Mg₃HgSTe₃ (space group Pmm2), +0.5% uniaxial strain parallel to [100] by DFT (PBEsol) -> computed lowest direct band-gap energy E_dir 1.084 eV
hexagonal BN, biaxially strained by -0.75% in the (0001) plane by DFT (LDA) -> computed lowest direct band-gap energy E_dir 3.497 eV [measured: BN (hexagonal (h-BN), P63/mmc): smallest direct gap 6.4 eV (film, 300 K, photocurrent spectroscopy)]
Cd₂SeTe (space group P3m1), biaxially strained by +0.8% in the (0001) plane by DFT (PBEsol) -> computed lowest direct band-gap energy E_dir 0.195 eV
CsICl2 (space group R-3m) by SCAN -> computed lowest direct band-gap energy E_dir 2.694 eV